At the r2SCAN+SOC level, Ta substituting for Sc in ScPdIn5 (P4/mmm) (1 in 4) (remark: doubtful: it includes the strain energy of another functional's geometry) shows a substitution energy of 3.11 eV.
At the HSE level, a P-on-O substitution (P_O) (5-fold site) in BaO3 (Aea2) (16.7% P) shows a calculated widest gap near the Fermi level of 1.153 eV, a calculated gap between filled and empty levels of 1.153 eV, a net spin moment of the cell of 1 μB and a largest spin moment on one atom of 0.118 μB.
According to MS-B86bl, the (100) LaVO4 surface (P4/nbm) (8.6 Å film) has an electron affinity of 3.62 eV.
At the MN15 level, Mg2CdSe2Te (Cm) shows a calculated widest gap near the Fermi level of 3.931 eV and a calculated gap between filled and empty levels of 3.931 eV.
At the HSE level, the (100) Pd3AuIn surface (Cmcm) (9.2 Å film) shows a calculated band gap of 0.00 eV.
According to mBEEF, Ca2PdIn (P4/mmm) has a density of states within about 0.4 eV of the Fermi level of 0.508 states/eV per atom.
According to GGA-PBEsol, a sheet of ordered WS1.5Se0.5 (Pc) (2 layers) (remark: doubtful) has an ionization potential of 4.87 eV.
According to GGA-PBEsol, the (101) Mn2B surface (I4/mcm) (4.7 Å film) (remark: doubtful) has a work function of 4.27 eV.
At the AM05 level, the (010) CoNiGe2 surface (Pmn2_1) (10.6 Å film) shows a calculated band gap of 0.00 eV.
At the r2SCAN+D3(BJ) level, a sheet of InTe (R-3m) (3 layers) shows a calculated smallest direct gap of 1.130 eV. Experiment gives InTe (P63/mmc) a band gap of 1.8 eV (film, 2 layers, scanning tunnelling spectroscopy).
At the GGA-PBEsol level, a neutral Co-on-Sc antisite (Co_Sc) in Sc3Co2In4 (P-6) (27-atom cell) shows a density of states within about 0.4 eV of the Fermi level of 0.695 states/eV per atom, a spin polarisation near the Fermi level of -14.15 %, a net spin moment of the cell of 3.633 μB and a largest spin moment on one atom of 1.546 μB.
According to HSE, a Ti-on-In substitution (Ti_In) (6-fold site) in ordered Mg0.5Cd0.5In2O4 (C2/m) (1 in 8) has a calculated widest gap near the Fermi level of 1.920 eV and a calculated gap between filled and empty levels of 0.000 eV.
According to HSE, the (100) SrCuGaSi2 surface (I-4m2) (4.3 Å film) (remark: doubtful) has a density of states within about 0.2 eV of the Fermi level of 0.473 states/eV per atom.
At the r2SCAN+rVV10 level, the (110) LaYNi2Ge4 surface (Amm2) (7.4 Å film) (remark: doubtful: it includes the strain energy of another functional's geometry) shows a surface energy of 1.47 J/m².
At the HSE level, a (110) film of MoMnAs (about 8 Å thick (on the ordered crystal's own axes), with Ti for the outermost Mn) shows a work function of 3.50 eV.
At the r²SCAN level, the (010) ordered K0.5Li0.5Br surface (Cmcm) (14.5 Å film) shows an ionization potential of 6.88 eV.
According to vdW-DF3-opt1, V5Ga2Si (Fmmm) has a density of states within about 0.4 eV of the Fermi level of 0.628 states/eV per atom.
At the r2SCAN+SOC level, MoB (Pnma) shows a volume of 10.3 Å³ per atom. Measurements on MoB (I41/amd) find a volume of 10.23 Å³/atom (diffraction).
According to r²SCAN, a (001) film of Y5Ir2 (about 7 Å thick, with Co for the outermost Ir) has a work function of 3.09 eV.
At the HSE level, a neutral In vacancy in Ti2InGa (P4/mmm) (32-atom cell, from the pure elements) (remark: doubtful: it includes the strain energy of another functional's geometry) shows a defect formation energy of 2.37 eV.
At the vdW-DF-C09 level, a Cl-on-O substitution (Cl_O) (site 2 of 2) in LaSi2TaO8 (I-4) (1 in 32) shows a net spin moment of the cell of 1 μB and a largest spin moment on one atom of 0.530 μB.
At the HSE level, Ta2PtNiCu2Al2 (P-4m2) shows a calculated band gap of 0.00 eV.
At the LDA level, LiSrBi (Pnma) (remark: doubtful: it includes the strain energy of another functional's geometry) shows an energy of formation of -0.92 eV per atom.
According to PET-OMat-S (machine-learned potential), a Sn-on-Sb substitution (Sn_Sb) in zinc blende GaSb (1 in 16) has a substitution energy of 0.42 eV.